Simulation summary

rhombohedral Rh$_{15}$MnCo$_8$S$_{32}$ (R-3m, no. 166) by r2SCAN meta-GGA => mean atomic volume 16.9 Å^3/atom
orthorhombic Cu$_4$La$_3$Ge$_4$ (Immm, no. 71) by r²SCAN+rVV10 => mean atomic volume 19.5 Å^3/atom
orthorhombic Pd$_3$K$_2$Te$_4$ (Fmmm, no. 69) by r²SCAN+rVV10 => mean atomic volume 29.1 Å^3/atom
Co11PdGa24 (I4/mmm) by r2SCAN meta-GGA => mean atomic volume 14.9 Å^3/atom
Y5GaSe5 (C2/m) by r²SCANh => mean atomic volume 26.7 Å^3/atom
monoclinic MoSb$_2$O$_6$ (C2/m, no. 12) by r²SCAN+rVV10 => mean atomic volume 13.5 Å^3/atom [experimental value: MoSb2O6 (P-1): volume = 14.04 Å³/atom (diffraction)]
Ti2Ir3Si4 (Cmce) by r2SCAN meta-GGA => mean atomic volume 14.4 Å^3/atom
wurtzite MgSe (P63mc) by r²SCAN+rVV10 => mean atomic volume 26.1 Å^3/atom